Ir2NbVO8 in Pmmm by SevenNet-0 (machine-learned potential) => average volume per atom 11.3 Å3/atom
Ce₂NiO₆Zr in Fm3̄m by PBE => average volume per atom 12.8 Å3/atom
Al₂BP₃ in C222₁, C2 order by PET-OMAD-S (machine-learned potential) => average volume per atom 17.0 Å3/atom
Ti3TlN in Pm-3m by PBE => average volume per atom 14.9 Å3/atom
MgPbS₆Zr₂ in Pmm2 by r²SCAN => average volume per atom 28.2 Å3/atom
AlAsGa₃P₃ in Cm, +1.5% uniaxial strain along [010] by MACE-MPA-0 (machine-learned potential) => average volume per atom 21.7 Å3/atom
Mo3WTe8 in Imm2, -2% biaxial strain in the (010) plane by rev-vdW-DF2 => average volume per atom 24.6 Å3/atom
C₂GePb₃ in P3m1, at 1 GPa by LDA => average volume per atom 21.1 Å3/atom
Nb₂O₅ (niobium pentoxide) in Pmmn by r2SCAN+rVV10 => average volume per atom 13.9 Å3/atom; vs observed: Nb2O5 (C2/c): volume = 11.91 Å³/atom (diffraction)
θ-alumina in C2/m, +3% biaxial strain in the (001) plane by PBE => average volume per atom 10.1 Å3/atom; vs observed: unstrained Al2O3 (C2/m): volume = 9.37 Å³/atom (diffraction)
PdPtSi₂ in Pmc2₁, +2% uniaxial strain along [001] by PET-MAD-S 1.6 (machine-learned potential) => average volume per atom 15.0 Å3/atom
BInP₂ in R3m by PET-MAD-S 1.6 (machine-learned potential) => average volume per atom 18.1 Å3/atom
MoNbRu₄Ti₂ in Pmmm by AM05 => average volume per atom 14.4 Å3/atom
2H-silicon carbide in P6₃mc, -1.2% uniaxial strain along [1-100] by GFN1-xTB (tight binding) => average volume per atom 11.2 Å3/atom; vs observed: unstrained SiC (P63mc): volume = 10.34 Å³/atom (diffraction)
cubic strontium hafnate in Pm3̄m by vdW-DF-cx => average volume per atom 13.9 Å3/atom
zinc-blende ZnS in F-43m, +1.6% uniaxial strain along [111] by WC => average volume per atom 19.4 Å3/atom; vs observed: unstrained ZnS (F-43m): volume = 19.09 Å³/atom (diffraction)